Relaxed structures from a DFT study of Pb on Nb's site in Nb2O5 (C2/c)

They can include metastable forms and reference structures, such as a clean host or a free molecule. Learned potentials proposed many of the starting structures, and made any amorphous part.

A periodic cell (Nb47O120Pb, atomic moments summing to 0.9 μB), relaxed in r2SCAN:
168
Lattice="-12.7944 0 -0.0595 -3.5454 7.3394 -10.813 -3.5454 -7.3394 -10.813" pbc="T T T"
O -7.618 0.274 -20.256
O -10.283 -0.36 -19.584
O -12.805 0.273 -19.152
O -15.655 -0.284 -18.775
O -11.758 -2.095 -18.263
O -18.141 0.373 -18.17
Nb -9.937 -1.202 -17.574
Nb -6.371 -1.181 -17.582
O -8.167 -0.464 -17.551
Nb -16.321 1.31 -17.609
Nb -12.745 1.276 -17.627
O -14.526 1.999 -17.568
O -17.366 -2.084 -16.966
O -10.969 0.346 -16.949
O -17.353 2.83 -16.934
O -13.497 -0.287 -16.483
O -7.103 -2.727 -16.424
O -7.088 2.181 -16.4
O -16.296 0.305 -16.053
O -9.928 2.695 -16.088
O -9.949 -2.178 -16.031
O -12.472 -2.806 -15.564
O -12.446 2.062 -15.575
O -6.06 -0.362 -15.524
O -15.266 -2 -14.964
Nb -17.017 -1.192 -14.968
O -8.9 -4.451 -14.889
Nb -10.691 -3.718 -14.885
Nb -7.128 -3.726 -14.903
Nb -13.491 -1.245 -14.947
O -8.858 0.444 -14.89
Nb -10.643 1.176 -14.919
Nb -7.081 1.189 -14.88
O -15.269 2.891 -14.913
Nb -17.044 3.643 -14.896
Nb -13.479 3.61 -14.928
O -5.277 -2.79 -14.25
O -11.686 -0.374 -14.255
O -11.657 4.499 -14.264
O -5.273 2.093 -14.199
O -14.209 0.263 -13.753
O -14.17 5.12 -13.774
O -14.242 -4.643 -13.675
O -7.795 -2.165 -13.72
O -7.79 2.725 -13.709
O -17.08 -5.132 -13.468
O -10.67 -2.728 -13.353
O -17.05 -0.266 -13.398
O -10.622 2.142 -13.376
O -17.034 4.631 -13.362
O -6.77 -4.505 -12.852
O -13.211 -2.097 -12.886
O -13.152 2.769 -12.881
O -6.767 0.356 -12.826
O -6.77 5.277 -12.812
Nb -4.962 -3.488 -12.377
O -16.017 -2.724 -12.361
Nb -11.405 -6.106 -12.178
Nb -7.819 -6.035 -12.184
O -9.625 -5.34 -12.188
Nb -14.242 -3.55 -12.215
Nb -11.362 -1.152 -12.229
Nb -7.814 -1.167 -12.188
O -9.587 -0.423 -12.207
Nb -14.189 1.257 -12.217
Nb -4.968 1.275 -12.168
O -15.975 1.985 -12.219
Nb -11.343 3.674 -12.204
Nb -7.785 3.723 -12.18
O -9.566 4.433 -12.194
Nb -14.187 6.103 -12.217
Nb -4.959 6.179 -12.148
O -12.392 0.354 -11.555
O -12.347 5.193 -11.6
O -12.618 -4.653 -11.463
O -6.005 -2.133 -11.499
O -5.989 2.809 -11.507
O -15.792 -4.982 -11.214
O -14.928 4.526 -11.104
O -8.546 -2.683 -11.03
O -14.895 -0.292 -11.042
O -8.514 2.174 -11.015
O -8.483 7.113 -10.99
O -4.362 -4.616 -10.789
O -11.335 -7.076 -10.652
O -11.391 -2.182 -10.724
O -11.347 2.695 -10.66
O -4.961 0.276 -10.639
O -4.979 5.161 -10.637
O -13.785 6.745 -10.281
O -7.367 -5.128 -10.227
O -13.943 -2.867 -10.172
O -7.479 -0.354 -10.151
O -13.881 2.068 -10.169
O -7.487 4.537 -10.134
Pb -14.888 -6.162 -9.542
Nb -5.702 -6.249 -9.478
O -10.279 -4.417 -9.529
Nb -12.074 -3.683 -9.498
Nb -8.502 -3.685 -9.501
O -3.902 -1.973 -9.465
Nb -14.911 -1.262 -9.495
Nb -5.682 -1.231 -9.452
O -10.291 0.438 -9.497
Nb -12.076 1.181 -9.49
Nb -8.515 1.183 -9.487
O -3.905 2.896 -9.451
Nb -14.909 3.614 -9.528
Nb -5.688 3.626 -9.464
O -10.288 5.315 -9.54
Nb -12.105 6.05 -9.484
Nb -8.546 6.062 -9.487
O -13.103 -0.364 -8.856
O -6.707 -2.77 -8.818
O -6.71 2.087 -8.812
O -13.091 4.476 -8.85
O -12.956 -5.192 -8.717
O -2.935 -4.473 -8.269
O -9.226 -2.155 -8.341
O -2.844 0.284 -8.303
O -9.242 2.711 -8.319
O -2.796 5.186 -8.32
O -5.656 -5.103 -8.012
O -12.045 -2.669 -7.982
O -5.658 -0.265 -7.914
O -12.071 2.144 -7.947
O -5.674 4.612 -7.927
O -8.2 -4.531 -7.483
O -14.575 -2.053 -7.462
O -14.605 2.801 -7.468
O -8.192 0.358 -7.442
Nb -6.355 -3.639 -6.807
Nb -12.779 -1.172 -6.794
Nb -9.21 -1.194 -6.788
O -10.99 -0.447 -6.782
Nb -6.412 1.269 -6.757
Nb -2.844 1.268 -6.765
O -4.624 2.001 -6.76
Nb -12.806 3.709 -6.808
Nb -9.24 3.709 -6.793
O -11.019 4.441 -6.82
Nb -2.82 -3.593 -6.731
O -4.617 -2.849 -6.701
O -13.822 0.372 -6.158
O -7.417 -2.097 -6.12
O -7.437 2.808 -6.113
O -9.94 -2.743 -5.65
O -3.54 -0.272 -5.589
O -9.96 2.185 -5.6
O -12.778 -2.157 -5.257
O -12.787 2.718 -5.281
O -6.399 0.278 -5.228
O -2.505 -2.784 -4.656
O -8.924 -0.359 -4.742
O -2.537 2.093 -4.73
Nb -7.12 -1.283 -4.076
O -11.733 0.439 -4.096
Nb -13.516 1.162 -4.141
Nb -9.952 1.172 -4.08
O -5.328 -1.98 -4.037
Nb -3.543 -1.253 -4.047
O -1.738 -0.357 -3.375
O -8.171 2.095 -3.402
O -4.263 0.301 -2.892
O -7.142 -0.28 -2.537
O -9.65 0.335 -2.054
O -12.409 -0.47 -1.395
O -2.434 0.416 -0.709

A periodic cell (Nb47O120Pb, charge -3), relaxed in r2SCAN:
168
Lattice="-12.7944 0 -0.0595 -3.5454 7.3394 -10.813 -3.5454 -7.3394 -10.813" pbc="T T T"
O -7.709 0.304 -20.253
O -10.332 -0.372 -19.597
O -12.825 0.302 -19.173
O -15.63 -0.295 -18.747
O -11.76 -2.094 -18.266
O -18.138 0.361 -18.165
Nb -6.323 -1.165 -17.554
Nb -9.93 -1.139 -17.628
Nb -16.374 1.234 -17.569
Nb -12.782 1.298 -17.64
O -8.135 -0.48 -17.529
O -14.555 1.976 -17.547
O -10.925 0.405 -16.968
O -17.342 -2.105 -16.904
O -17.355 2.83 -16.918
O -13.4 -0.257 -16.499
O -7.078 -2.748 -16.408
O -7.057 2.159 -16.379
O -9.963 -2.176 -16.099
O -16.336 0.245 -16.03
O -9.924 2.776 -16.033
O -12.453 -2.816 -15.604
O -12.437 2.094 -15.575
O -6.014 -0.41 -15.463
O -15.156 -1.973 -15.163
Nb -13.41 -1.235 -14.958
O -8.869 -4.445 -14.878
Nb -10.638 -3.702 -14.927
Nb -7.067 -3.717 -14.875
O -8.83 0.462 -14.895
Nb -7.024 1.142 -14.864
Nb -10.602 1.213 -14.939
O -15.267 2.912 -14.899
Nb -13.476 3.622 -14.926
Nb -17.046 3.666 -14.894
Nb -16.945 -1.353 -14.789
O -11.62 -0.333 -14.294
O -11.643 4.509 -14.274
O -5.315 -2.846 -14.204
O -5.27 2.129 -14.188
O -14.214 -4.57 -13.786
O -14.209 0.305 -13.795
O -14.149 5.133 -13.758
O -7.81 -2.164 -13.741
O -7.774 2.719 -13.707
O -17.101 -5.187 -13.425
O -10.653 -2.71 -13.397
O -17.024 -0.154 -13.418
O -10.61 2.143 -13.366
O -17.021 4.666 -13.366
O -16.053 -2.469 -12.875
O -13.163 -1.96 -12.94
O -13.135 2.781 -12.885
O -6.752 -4.516 -12.813
O -6.743 0.365 -12.818
O -6.758 5.282 -12.823
Nb -14.331 -3.452 -12.341
Nb -11.436 -6.038 -12.19
Nb -7.828 -6.003 -12.193
O -9.647 -5.322 -12.234
Nb -4.771 -3.65 -12.159
Nb -7.736 -1.218 -12.188
Nb -11.329 -1.143 -12.235
O -9.523 -0.463 -12.2
Nb -14.164 1.259 -12.241
O -15.947 2.009 -12.194
Nb -11.318 3.677 -12.206
Nb -7.763 3.723 -12.191
O -9.548 4.434 -12.21
Nb -14.169 6.12 -12.193
Nb -4.939 1.289 -12.15
Nb -4.961 6.21 -12.131
O -12.37 0.386 -11.564
O -12.321 5.197 -11.644
O -12.623 -4.569 -11.54
O -5.914 -2.088 -11.546
O -5.976 2.829 -11.509
O -15.752 -4.3 -11.393
O -14.891 -0.275 -11.062
O -14.939 4.52 -11.109
O -8.539 7.057 -11.075
O -8.475 -2.721 -11.032
O -8.497 2.161 -11.034
O -11.376 -7.022 -10.664
O -11.343 -2.154 -10.741
O -5.214 -4.573 -10.569
O -4.943 0.298 -10.621
O -11.329 2.719 -10.643
O -4.961 5.164 -10.641
O -13.766 6.67 -10.277
O -7.669 -5.294 -10.154
O -13.9 -2.771 -10.227
O -13.865 2.083 -10.161
O -7.457 -0.368 -10.147
O -7.481 4.533 -10.144
Pb -14.978 -5.985 -9.888
O -10.331 -4.386 -9.56
Nb -5.717 -6.122 -9.478
Nb -12.139 -3.694 -9.517
Nb -8.541 -3.716 -9.489
O -3.879 -1.994 -9.542
Nb -5.676 -1.286 -9.502
Nb -14.899 -1.238 -9.506
O -10.282 0.442 -9.512
Nb -12.067 1.202 -9.495
Nb -8.502 1.171 -9.508
Nb -14.897 3.633 -9.523
Nb -5.687 3.636 -9.47
O -10.284 5.342 -9.549
Nb -12.103 6.08 -9.483
Nb -8.526 6.103 -9.525
O -3.894 2.912 -9.442
O -13.104 -0.335 -8.859
O -6.709 -2.793 -8.824
O -6.695 2.079 -8.832
O -13.071 4.469 -8.828
O -12.951 -5.159 -8.7
O -9.256 -2.126 -8.352
O -9.211 2.706 -8.352
O -2.992 -4.482 -8.263
O -2.848 0.287 -8.303
O -2.763 5.17 -8.282
O -12.046 -2.632 -8.011
O -5.661 -0.291 -7.961
O -5.724 -5.159 -7.862
O -12.055 2.134 -7.936
O -5.668 4.623 -7.943
O -8.24 -4.478 -7.464
O -14.577 -2.061 -7.485
O -8.187 0.36 -7.46
O -14.583 2.79 -7.456
O -10.998 4.418 -6.865
Nb -6.349 -3.622 -6.798
Nb -12.767 -1.182 -6.815
Nb -9.208 -1.192 -6.796
O -10.992 -0.428 -6.776
Nb -6.396 1.241 -6.794
Nb -2.835 1.27 -6.759
O -4.615 1.994 -6.775
Nb -12.79 3.724 -6.801
Nb -9.208 3.716 -6.825
Nb -2.807 -3.622 -6.734
O -4.613 -2.842 -6.701
O -13.814 0.366 -6.156
O -7.432 -2.064 -6.127
O -7.416 2.785 -6.144
O -9.952 -2.725 -5.649
O -3.538 -0.271 -5.598
O -9.95 2.169 -5.649
O -12.771 -2.15 -5.268
O -12.772 2.719 -5.267
O -6.382 0.278 -5.248
O -8.919 -0.34 -4.744
O -2.518 2.07 -4.735
O -2.506 -2.764 -4.647
Nb -13.507 1.156 -4.154
Nb -7.13 -1.26 -4.074
O -11.721 0.449 -4.1
Nb -9.94 1.209 -4.104
O -5.332 -1.965 -4.037
Nb -3.553 -1.238 -4.041
O -1.727 -0.352 -3.381
O -8.154 2.108 -3.441
O -4.259 0.316 -2.91
O -7.17 -0.257 -2.546
O -9.675 0.376 -2.05
O -12.403 -0.428 -1.365
O -2.497 0.375 -0.718

A periodic cell (Nb47O120Pb, charge -2, atomic moments summing to 0.9 μB), relaxed in r2SCAN:
168
Lattice="-12.7944 0 -0.0595 -3.5454 7.3394 -10.813 -3.5454 -7.3394 -10.813" pbc="T T T"
O -7.697 0.251 -20.305
O -10.333 -0.346 -19.605
O -12.837 0.271 -19.133
O -15.663 -0.27 -18.772
O -11.758 -2.086 -18.263
O -18.156 0.36 -18.123
Nb -9.948 -1.163 -17.609
Nb -6.378 -1.197 -17.553
O -8.163 -0.457 -17.559
Nb -16.349 1.287 -17.584
Nb -12.778 1.257 -17.599
O -14.552 1.99 -17.549
O -17.362 -2.092 -16.947
O -10.961 0.373 -16.942
O -17.37 2.837 -16.942
O -7.099 -2.738 -16.414
O -13.47 -0.281 -16.421
O -7.085 2.176 -16.406
O -9.95 -2.169 -16.077
O -16.33 0.285 -16.045
O -9.94 2.731 -16.044
O -12.46 -2.823 -15.581
O -12.453 2.085 -15.555
O -6.071 -0.373 -15.496
O -8.866 -4.443 -14.897
Nb -10.65 -3.705 -14.904
Nb -7.085 -3.712 -14.868
O -15.269 -1.994 -14.929
Nb -17.049 -1.257 -14.909
Nb -13.477 -1.292 -14.888
O -8.863 0.458 -14.893
Nb -10.655 1.182 -14.897
Nb -7.083 1.186 -14.874
O -15.278 2.908 -14.902
Nb -17.059 3.649 -14.897
Nb -13.487 3.631 -14.914
O -11.672 -0.354 -14.267
O -11.659 4.509 -14.258
O -5.293 -2.801 -14.208
O -5.277 2.093 -14.2
O -14.134 -4.518 -13.889
O -14.166 5.148 -13.756
O -7.816 -2.162 -13.725
O -14.212 0.28 -13.747
O -7.795 2.737 -13.718
O -17.063 -5.145 -13.404
O -10.633 -2.731 -13.369
O -17.051 -0.273 -13.373
O -10.631 2.151 -13.352
O -17.051 4.637 -13.367
O -13.143 -2.051 -12.892
O -13.161 2.791 -12.871
O -6.787 -4.516 -12.834
O -6.783 0.37 -12.829
O -6.777 5.28 -12.824
O -16.018 -2.803 -12.278
Nb -11.392 -6.064 -12.196
Nb -7.829 -6.047 -12.192
O -9.61 -5.324 -12.214
Nb -14.281 -3.707 -12.226
Nb -4.963 -3.601 -12.161
Nb -11.425 -1.201 -12.208
Nb -7.836 -1.168 -12.192
O -9.605 -0.457 -12.225
Nb -14.194 1.267 -12.218
Nb -4.977 1.266 -12.161
O -15.986 1.99 -12.212
Nb -11.352 3.692 -12.197
Nb -7.788 3.728 -12.183
O -9.57 4.441 -12.195
Nb -14.179 6.169 -12.218
Nb -4.975 6.193 -12.143
O -12.352 5.222 -11.604
O -12.394 -4.524 -11.539
O -6.011 -2.082 -11.513
O -12.398 0.373 -11.542
O -5.997 2.812 -11.513
O -15.007 -5.176 -11.406
O -14.921 4.563 -11.1
O -8.535 -2.702 -11.018
O -14.911 -0.275 -11.041
O -8.52 2.169 -11.034
O -8.541 7.075 -11.036
O -11.344 -7.047 -10.664
O -11.353 -2.136 -10.655
O -4.959 -4.611 -10.631
O -4.975 0.289 -10.625
O -11.356 2.72 -10.649
O -4.978 5.152 -10.649
O -13.792 6.796 -10.289
O -7.552 -5.234 -10.175
O -13.916 -2.829 -10.186
O -13.886 2.088 -10.163
O -7.497 -0.354 -10.146
O -7.493 4.539 -10.143
Pb -14.977 -6.168 -9.514
Nb -5.724 -6.147 -9.482
O -10.31 -4.418 -9.494
Nb -12.102 -3.694 -9.501
Nb -8.534 -3.698 -9.485
O -3.913 -1.969 -9.477
Nb -14.909 -1.273 -9.516
Nb -5.703 -1.265 -9.476
O -10.297 0.455 -9.492
Nb -12.085 1.185 -9.5
Nb -8.519 1.19 -9.496
O -3.899 2.915 -9.452
Nb -14.903 3.645 -9.534
Nb -5.688 3.63 -9.472
O -10.3 5.342 -9.521
Nb -12.102 6.087 -9.498
Nb -8.534 6.086 -9.5
O -13.114 -0.353 -8.854
O -6.716 -2.803 -8.82
O -6.709 2.087 -8.827
O -13.09 4.506 -8.847
O -13.007 -5.195 -8.742
O -9.23 2.743 -8.356
O -2.978 -4.42 -8.311
O -9.241 -2.147 -8.324
O -2.841 0.285 -8.301
O -2.796 5.201 -8.313
O -12.073 -2.673 -7.976
O -12.077 2.155 -7.955
O -5.685 -5.154 -7.915
O -5.686 -0.276 -7.942
O -5.675 4.63 -7.947
O -14.596 -2.047 -7.461
O -8.204 0.373 -7.451
O -14.601 2.812 -7.465
O -8.225 -4.531 -7.45
Nb -6.387 -3.642 -6.78
Nb -12.789 -1.176 -6.796
Nb -9.218 -1.172 -6.781
O -11.006 -0.438 -6.78
Nb -6.4 1.264 -6.777
Nb -2.828 1.268 -6.768
O -4.615 1.995 -6.775
Nb -12.799 3.714 -6.809
Nb -9.226 3.715 -6.81
O -11.012 4.441 -6.807
Nb -2.839 -3.591 -6.736
O -4.637 -2.856 -6.7
O -7.432 -2.085 -6.129
O -13.819 0.375 -6.147
O -7.418 2.811 -6.144
O -9.933 2.135 -5.698
O -9.953 -2.724 -5.638
O -3.542 -0.269 -5.599
O -12.785 -2.152 -5.254
O -12.784 2.726 -5.274
O -6.387 0.278 -5.246
O -2.515 -2.778 -4.665
O -8.912 -0.355 -4.745
O -2.519 2.09 -4.717
O -5.33 -1.978 -4.056
Nb -7.131 -1.267 -4.079
Nb -3.556 -1.243 -4.053
O -11.72 0.472 -4.089
Nb -13.51 1.186 -4.11
Nb -9.941 1.226 -4.115
O -8.113 2.078 -3.454
O -1.736 -0.345 -3.378
O -4.275 0.302 -2.917
O -7.118 -0.282 -2.545
O -9.633 0.378 -2.079
O -12.423 -0.461 -1.406
O -2.494 0.377 -0.721

A periodic cell (Nb19O50Pb, charge -3), relaxed in r2SCAN with forces of up to 0.42 eV/Å left:
70
Lattice="6.3972 -7.3394 0.0298 -7.8231 -2.4465 5.3619 -4.9713 -7.3394 -5.4214" pbc="T T T"
Nb -0.715 -13.532 -4.057
Nb -3.517 -11.099 -4.067
O -5.659 -7.244 -4.111
Pb -3.632 -6.209 -4.125
O -1.658 -10.232 -3.436
O -1.797 -15.075 -3.34
O 2 -11.706 -2.886
O -4.18 -9.5 -2.929
O -0.617 -12.587 -2.453
O -7.066 -10.064 -2.538
O -0.725 -7.658 -2.515
O -3.171 -11.857 -2.063
O 3.207 -9.41 -1.973
O -3.206 -7.035 -1.787
O -6.032 -12.562 -1.468
Nb -4.319 -13.52 -1.397
Nb -1.418 -11.078 -1.383
Nb -7.804 -8.531 -1.377
Nb 2.162 -6.101 -1.374
Nb 2.126 -10.946 -1.302
O 0.336 -10.22 -1.286
Nb -4.219 -8.587 -1.337
O -6.006 -7.84 -1.319
Nb -1.433 -6.101 -1.318
O 0.385 -5.411 -1.297
O -8.757 -11.991 -0.841
O -5.129 -14.969 -0.714
O -2.445 -14.348 -0.676
O -2.407 -9.472 -0.681
O 3.941 -7.001 -0.713
O -2.442 -4.556 -0.678
O 1.469 -7.716 -0.259
O -4.915 -10.135 -0.194
O -4.938 -5.211 -0.215
O 1.45 -2.831 -0.222
O -7.773 -9.535 0.144
O -7.752 -14.461 0.18
O -1.379 -11.963 0.207
O -1.353 -7.105 0.229
O -1.411 -2.252 0.155
O -10.168 -10.451 0.495
O -3.947 -12.678 0.668
O -3.929 -7.773 0.719
O 2.428 -5.309 0.657
O -3.913 -2.814 0.753
O -6.708 -11.824 1.248
Nb -8.528 -11.093 1.31
Nb -2.096 -8.684 1.308
O -6.725 -6.921 1.319
Nb -8.525 -6.182 1.332
Nb -4.947 -6.206 1.321
O -0.343 -4.434 1.332
Nb -4.949 -11.125 1.351
O -0.315 -9.384 1.423
Nb 1.445 -8.557 1.359
Nb -2.149 -3.745 1.371
O -3.132 -10.191 2.003
O -3.111 -5.32 1.97
O -9.382 -7.661 2.116
O 0.763 -6.937 2.322
O -5.691 -9.547 2.449
O -5.617 -4.693 2.469
O -2.129 -7.668 2.836
O -8.489 -5.13 2.835
O -4.618 -7.034 3.359
O -4.641 -2.114 3.384
Nb -2.737 -6.151 4.032
Nb -5.619 -3.681 4.026
Nb -2.811 -10.979 4.072
O -1.008 -10.29 4.077

A periodic cell (Nb47O120Pb, charge -3), relaxed in r2SCAN:
168
Lattice="-12.7944 0 -0.0595 -3.5454 7.3394 -10.813 -3.5454 -7.3394 -10.813" pbc="T T T"
O -7.832 0.155 -20.343
O -10.379 -0.341 -19.59
O -12.865 0.261 -19.139
O -15.659 -0.282 -18.76
O -11.754 -2.096 -18.27
O -18.136 0.35 -18.041
Nb -9.94 -1.156 -17.626
O -8.153 -0.461 -17.562
Nb -16.359 1.281 -17.58
Nb -12.783 1.251 -17.607
Nb -6.363 -1.196 -17.547
O -14.543 1.98 -17.522
O -10.949 0.374 -16.952
O -17.349 -2.1 -16.939
O -17.36 2.846 -16.933
O -7.088 -2.743 -16.419
O -13.449 -0.288 -16.425
O -7.07 2.174 -16.409
O -9.944 -2.174 -16.096
O -16.307 0.288 -16.021
O -9.93 2.732 -16.048
O -12.447 -2.83 -15.597
O -12.44 2.076 -15.561
O -6.064 -0.384 -15.476
O -8.851 -4.445 -14.907
Nb -10.635 -3.705 -14.918
Nb -7.068 -3.712 -14.871
O -15.255 -2.001 -14.938
Nb -17.031 -1.25 -14.908
Nb -13.463 -1.303 -14.892
O -8.844 0.454 -14.905
Nb -10.638 1.176 -14.915
Nb -7.069 1.186 -14.874
O -15.27 2.908 -14.897
Nb -13.476 3.621 -14.924
Nb -17.048 3.657 -14.893
O -11.653 -0.354 -14.289
O -11.639 4.492 -14.278
O -5.285 -2.8 -14.208
O -5.264 2.096 -14.198
O -14.085 -4.478 -13.945
O -14.204 0.279 -13.753
O -14.141 5.133 -13.771
O -7.811 -2.16 -13.736
O -7.781 2.736 -13.722
O -17.077 -5.136 -13.426
O -10.616 -2.734 -13.383
O -17.039 -0.273 -13.367
O -10.609 2.137 -13.364
O -17.041 4.649 -13.365
O -13.117 -2.024 -12.921
O -13.143 2.776 -12.88
O -6.789 -4.51 -12.837
O -6.773 0.369 -12.829
O -6.768 5.287 -12.823
O -16.018 -2.759 -12.298
Nb -11.393 -6.075 -12.199
Nb -7.836 -6.035 -12.207
O -9.619 -5.317 -12.228
Nb -14.289 -3.718 -12.241
Nb -4.937 -3.599 -12.168
Nb -11.418 -1.204 -12.218
Nb -7.828 -1.172 -12.2
O -9.591 -0.456 -12.238
Nb -14.179 1.26 -12.222
Nb -4.964 1.263 -12.164
O -15.973 1.985 -12.209
Nb -11.326 3.668 -12.207
Nb -7.77 3.732 -12.187
O -9.551 4.435 -12.204
Nb -14.153 6.153 -12.224
Nb -4.962 6.209 -12.133
O -12.315 5.194 -11.655
O -15.084 -5.172 -11.575
O -12.418 -4.542 -11.535
O -6.003 -2.086 -11.521
O -12.385 0.375 -11.547
O -5.988 2.808 -11.517
O -14.911 4.536 -11.118
O -8.543 7.073 -11.051
O -8.529 -2.698 -11.022
O -14.891 -0.279 -11.036
O -8.509 2.164 -11.042
O -11.324 -7.05 -10.666
O -11.344 -2.138 -10.67
O -4.974 5.126 -10.669
O -4.953 -4.613 -10.635
O -4.968 0.292 -10.624
O -11.338 2.71 -10.646
O -13.727 6.714 -10.332
O -7.581 -5.236 -10.194
O -13.926 -2.847 -10.198
O -7.488 -0.357 -10.152
O -13.874 2.085 -10.162
O -7.486 4.535 -10.15
Pb -15.036 -6.182 -9.57
Nb -5.751 -6.142 -9.497
O -10.309 -4.414 -9.505
Nb -12.11 -3.703 -9.5
Nb -8.54 -3.694 -9.486
O -3.909 -1.959 -9.492
Nb -14.901 -1.283 -9.512
Nb -5.703 -1.268 -9.484
O -10.288 0.445 -9.498
Nb -12.077 1.183 -9.502
Nb -8.514 1.188 -9.504
Nb -14.893 3.647 -9.537
Nb -5.681 3.625 -9.478
O -10.289 5.317 -9.536
Nb -12.09 6.081 -9.492
Nb -8.536 6.088 -9.512
O -3.889 2.914 -9.449
O -13.107 -0.353 -8.861
O -6.709 -2.808 -8.828
O -6.699 2.081 -8.835
O -13.072 4.486 -8.845
O -12.945 -5.176 -8.692
O -9.22 2.739 -8.371
O -3.01 -4.327 -8.317
O -9.235 -2.143 -8.326
O -2.834 0.282 -8.306
O -2.766 5.212 -8.321
O -12.06 -2.651 -7.989
O -12.065 2.143 -7.95
O -5.665 4.636 -7.961
O -5.664 -5.161 -7.909
O -5.676 -0.281 -7.948
O -8.22 -4.539 -7.463
O -14.581 -2.029 -7.459
O -8.192 0.371 -7.459
O -14.592 2.807 -7.465
Nb -6.368 -3.652 -6.793
Nb -12.773 -1.178 -6.801
Nb -9.205 -1.174 -6.778
O -10.992 -0.434 -6.777
Nb -6.391 1.257 -6.784
Nb -2.821 1.265 -6.771
O -4.606 1.994 -6.784
Nb -12.79 3.711 -6.812
Nb -9.216 3.711 -6.82
O -11.003 4.436 -6.813
Nb -2.832 -3.582 -6.73
O -4.641 -2.84 -6.678
O -7.407 2.805 -6.156
O -7.425 -2.088 -6.137
O -13.806 0.377 -6.149
O -9.92 2.118 -5.726
O -9.945 -2.732 -5.648
O -3.529 -0.27 -5.603
O -12.773 -2.147 -5.253
O -6.372 0.273 -5.254
O -12.77 2.721 -5.277
O -8.899 -0.354 -4.75
O -2.511 2.088 -4.726
O -2.503 -2.767 -4.639
O -5.323 -1.976 -4.053
Nb -7.129 -1.274 -4.087
O -11.708 0.476 -4.082
Nb -13.5 1.178 -4.122
Nb -9.932 1.248 -4.121
Nb -3.552 -1.239 -4.05
O -8.09 2.072 -3.467
O -1.726 -0.343 -3.373
O -4.276 0.312 -2.932
O -7.118 -0.288 -2.55
O -9.629 0.379 -2.087
O -12.403 -0.474 -1.399
O -2.51 0.384 -0.745

A periodic cell (Nb19O50Pb, charge +1), relaxed in HSE06 with forces of up to 0.29 eV/Å left:
70
Lattice="6.3972 -7.3394 0.0298 -7.8231 -2.4465 5.3619 -4.9713 -7.3394 -5.4214" pbc="T T T"
Nb -3.502 -11.022 -4.086
Nb -0.747 -13.599 -4.04
O -5.483 -6.994 -3.998
Pb -3.559 -6.188 -3.941
O -1.744 -10.112 -3.377
O -1.766 -14.996 -3.306
O -4.224 -9.527 -2.849
O 2.083 -11.881 -2.747
O -0.719 -12.436 -2.64
O -7.13 -10.02 -2.61
O -0.765 -7.569 -2.587
O -3.268 -11.93 -2.083
O 3.177 -9.424 -1.976
O -3.258 -7.022 -1.943
O -6.038 -12.629 -1.51
Nb -4.245 -13.349 -1.381
Nb -1.379 -10.98 -1.411
Nb -7.852 -8.548 -1.37
Nb 2.172 -10.941 -1.265
O 0.357 -10.293 -1.27
Nb -4.262 -8.579 -1.339
O -6.072 -7.914 -1.33
Nb -1.406 -6.051 -1.331
Nb 2.187 -6.061 -1.318
O 0.387 -5.427 -1.317
O -8.798 -12.006 -0.716
O -2.455 -9.486 -0.715
O -2.438 -4.539 -0.669
O -2.655 -14.45 -0.632
O 3.995 -6.958 -0.649
O -5.704 -14.826 -0.254
O -7.076 -14.478 -0.052
O -4.945 -10.075 -0.121
O 1.505 -7.547 -0.052
O -4.931 -5.146 -0.105
O 1.444 -2.715 -0.149
O -1.505 -12.035 0.04
O -7.829 -9.559 0.087
O -1.441 -7.085 0.105
O -1.442 -2.163 0.1
O -10.286 -10.213 0.532
O 2.595 -5.131 0.635
O -4.018 -12.62 0.658
O -3.955 -7.692 0.668
O -3.932 -2.751 0.705
O -6.762 -11.68 1.348
Nb -8.566 -11.023 1.317
O -0.361 -9.263 1.315
Nb -2.175 -8.628 1.289
O -6.779 -6.806 1.286
Nb -4.997 -6.183 1.333
Nb -8.575 -6.13 1.286
O -0.329 -4.317 1.316
Nb -2.106 -3.642 1.312
Nb -4.983 -11.062 1.368
Nb 1.393 -8.596 1.394
O -3.166 -10.131 2.008
O -9.533 -7.645 2.02
O -3.094 -5.228 2.007
O -5.647 -9.526 2.581
O 0.704 -7.108 2.627
O -5.617 -4.684 2.559
O -2.135 -7.6 2.735
O -8.564 -5.126 2.755
O -4.661 -2.142 3.35
O -4.596 -7.017 3.36
Nb -2.802 -5.98 3.836
Nb -2.86 -10.949 4.006
O -1.054 -10.331 4.008
Nb -5.684 -3.643 4.023
